Calculated properties

In the lab, unstrained MgWO4 (wolframite, P2/c) shows a band gap of 4.06 eV (direct, optical absorption). According to HSE06, monoclinic MgWO₄ (biaxially strained by +2% in the (001) plane, cell otherwise fixed) has a calculated smallest direct gap of 4.999 eV, an energy relative to the unstrained cell of 8.055 meV/atom and a mean in-plane stress, positive in tension of 5.563 GPa.

At the PET-OMat-S (machine-learned potential) level, rhombohedral AuInSe₂ (space group R-3m) shows a bulk modulus of 44 GPa.

According to LDA, tetragonal Sr₄Ir₄AlSnSi₂ (space group I4mm) has a density of states within about 0.4 eV of the Fermi level of 0.534 states/eV per atom.

According to HSE06, tetragonal YZrIn (space group I4mm) has a density of states within about 0.2 eV of the Fermi level of 0.557 states/eV per atom and a mean Fermi velocity of 4.865 10⁵ m/s.

At the PBEsol level, tetragonal Hf₂WIn (space group P4/mmm) shows an elastic Debye temperature of 267.7 K.

When SnSe2 (P-3m1) is measured, the volume is 25.64 Å³/atom (diffraction). According to vdW-DF3-opt2, orthorhombic SnSe₂ (space group Pbcn) has a volume of 26.8 Å³/atom.

At the optB88-vdW level, In4AuSb5 (space group Imm2) shows a density of states within about 0.2 eV of the Fermi level of 0.475 states/eV per atom.

According to MACE-MPA-0 (machine-learned potential), orthorhombic Y₄AgAu₃Te₂ (space group Imm2) has a transverse speed of sound in a polycrystal of 1.600 km/s and an elastic Debye temperature of 178.8 K.